First-principles data

formula & space group & system & theory & remark & result & experiment \\
\hline
ordered Sc₀.₆₂₅Al₀.₃₇₅N & C2/m, #12 & - & DFT (PBEsol) & - & theoretical largest gap near E_F 0.395 eV; theoretical gap between the highest occupied and lowest unoccupied levels 0.395 eV & - \\
GaAl3N4 & P-43m & - & WC & - & theoretical largest gap near E_F 3.338 eV; theoretical gap between the highest occupied and lowest unoccupied levels 3.338 eV & GaAl3N4 (alloy, P63mc): band gap = 5.2 eV (film, doped, 295 K, photoluminescence) \\
alpha-bismuth(112̄0) surface & - & 9.2 Å film & PET-MAD-S 1.6 (machine-learned potential) & - & specific surface energy 0.33 J m-2 & Bi (phase not stated): mean surface energy = 0.5 J/m² (513 K) \\
shandite Co₃InSnS₂ & - & neutral S-on-Sn antisite, 28-atom cell, from the pure elements & PET-OMat-S (machine-learned potential) & - & formation energy E_f 1.41 eV & - \\
In2TeSe & R3m & sheet, 1 layer & PBE+D3(BJ) & - & energy of cleavage 0.32 J m-2 & - \\
InGa2PAs2 & P3m1 & (11-20) surface, 4.0 Å film & DFT (PBEsol) & - & specific surface energy 0.50 J m-2 & - \\
ordered AlP₀.₂As₀.₈(112̄0) surface & R3m, #160 & 4.0 Å film & MS2 & - & theoretical E_g (direct) 2.434 eV & - \\
boron nitride & P6̄m2, #187 & ultrathin sheet, 3 layers & r2SCAN+rVV10 & - & mean nearest-neighbor separation 1.443 Å; geometric thickness (center to center of the outermost atoms) 6.556 Å; average layer spacing d_avg 3.277 Å & - \\
B1 cadmium sulphide & - & neutral S vacancy, 32-atom cell, S-rich & r2SCAN+D3(BJ) & doubtful: it includes the strain energy of another functional's geometry & formation energy E_f 3.33 eV & - \\
PdPtCd₄Mg₂ & Pmm2, #25 & - & DFT (PBE) & - & a-axis length 3.142 Å; cell length b 4.692 Å; c 10.25 Å; mass per unit volume 8.791 g/cm3; mean nearest-neighbor separation 2.862 Å; average distance from Mg to its 12 nearest neighbors 2.985 Å & - \\
YSc₂AlN₄(010) surface & Cm, #8 & 4.7 Å film & revPBE & - & vacuum work function 3.07 eV & - \\
Sb₂SeTe₂ & R3m, #160 & - & DFT-LDA & - & theoretical E_g (direct) 0.193 eV & Sb2SeTe2 (R-3m): band gap = 0.34 eV (296 K, optical transmission) \\
PtSn₂ & - & film with its surfaces parallel to the (111) planes, about 11 Å thick & DFT (PBEsol) & - & near-Fermi-level density of states (DOS, window half-width ≈ 0.2 eV) 0.410 states/eV per atom & - \\
BiSbSeTe₂ & - & neutral Se vacancy (next to 1 Bi and 2 Sb) in a sheet, 20-atom cell & SCAN & doubtful & EA 4.76 eV & - \\
Janus SnSSe & - & ultrathin sheet, 4 layers & SevenNet-l3i5+D3(BJ) (machine-learned potential) & - & energy of cleavage 0.34 J m-2 & - \\
PbTi₂SnO₆ & P4mm, #99 & F replacing O (1-fold site), 16.7% F & DFT (PBEsol) & - & theoretical largest gap near E_F 1.262 eV; theoretical gap between the highest occupied and lowest unoccupied levels 0.000 eV & - \\
BiSbSe₂Te & R3m, #160 & As replacing Te, 1 in 7 & DFT-LDA & doubtful: it includes the strain energy of another functional's geometry & ΔE_sub 0.82 eV & - \\
Mn₂ZnAl(110) surface & P4/mmm, #123 & 7.7 Å film & DFT (PBE) & - & net spin moment 1.48 μ_B/atom & - \\
InGa₂As₃ & P3m1, #156 & neutral Ga vacancy (site 1 of 4), 36-atom cell & DFT (PBEsol) & doubtful: the moment doesn't fit the electron count, so bands are partly filled on this k-mesh & total spin moment m_s of the cell 1.804 μB; max. atomic spin moment m_s 0.177 μB & - \\
La4N2S3 & Pnnm & (100) surface, 13.6 Å film & r2SCAN+D3(BJ) & - & theoretical E_g (direct) 1.191 eV & - \\
beta-CdH₂O₂ & - & neutral Cd vacancy, 30-atom cell & r2SCAN+rVV10 & - & average outward relaxation of the first-neighbor shell around the defect 0.222 Å; largest displacement magnitude among host-lattice atoms 0.588 Å & - \\
β-nickel(II) sulfide & - & neutral S vacancy, 30-atom cell & DFT (PBE) & - & near-Fermi-level density of states (DOS, window half-width ≈ 0.4 eV) 0.557 states/eV per atom & - \\
B27 titanium monosilicide & - & - & SCAN & - & near-Fermi-level density of states (DOS, window half-width ≈ 0.4 eV) 0.358 states/eV per atom & - \\
molybdenum monocarbide(110) surface & F4̄3m, #216 & 11.5 Å film & DFT (PBEsol) & - & specific surface energy 2.00 J m-2 & - \\
ScAgS₂ & R3m, #160 & - & RPBE & - & theoretical E_g (direct) 1.975 eV & - \\
wurtzite H₄NF(101̄0) surface & - & 7.5 Å film & r2SCAN+D3(BJ) & - & specific surface energy 0.23 J m-2 & - \\
InGa₂Al₃P₆ & Cm, #8 & - & PET-OMat-S+D3(BJ) (machine-learned potential) & - & atomic volume 21.0 A^3/atom & - \\
HfTi₂N₃ & P3̄m1, #164 & neutral N vacancy (next to 3 Hf and 3 Ti), 24-atom cell, from the pure elements & PET-OMat-S (machine-learned potential) & - & formation energy E_f 3.17 eV & - \\
Sn₂CGe(112̄0) surface & P3m1, #156 & 3.9 Å film & PET-MAD-S 1.6 (machine-learned potential) & - & specific surface energy 0.46 J m-2 & - \\
Cd3ZnSSe3 & Cm & (010) surface, 10.4 Å film & hybrid DFT (HSE06) & - & ionisation energy 6.37 eV & - \\
alpha-germanium selenide & Pnma, #62 & ultrathin sheet, 2 layers & DFT-LDA & - & EA 4.00 eV & GeSe (Pnma): electron affinity = 4.27 eV (ionisation energy less the band gap) \\
Ga₅P₂As₂Sb(100) surface & I4̄m2, #119 & 6.0 Å film & PET-OMat-S (machine-learned potential) & - & specific surface energy 0.59 J m-2 & - \\